DFT results

In the lab, TiPt3 (P-3m1) shows a volume of 14.61 Å³/atom (diffraction). Calculations on D024 TiPt3 (P63/mmc) with MEAM (force field) yield a volume of 15 Å³/atom.
Calculations on Pd6SnTe2 (P-62m) with SevenNet-l3i5 (machine-learned potential) yield a volume of 18 Å³/atom.
With SG4, we obtain for ThZr2O6 (C2/m) a volume of 14 Å³/atom.
With r²SCAN, we obtain for Cr4AlTe8 (No. 216) a volume of 28 Å³/atom.
Calculations on Ta2MoGa2 (P4/mbm) with PET-OMAD-S (machine-learned potential) yield a volume of 16 Å³/atom.
Calculations on RbSnBi (Cmc21) with PET-OMat-S+D3(BJ) (machine-learned potential) yield a volume of 40 Å³/atom.
Calculations on MgCdSTe (No. 26) with PBEsol yield a volume of 28 Å³/atom.
As measured, CaH2 (Pnma) has a volume of 12.23 Å³/atom (293 K, diffraction). Calculations on CaH2 (calcium dihydride) (No. 225) with HSE06 yield a volume of 13 Å³/atom.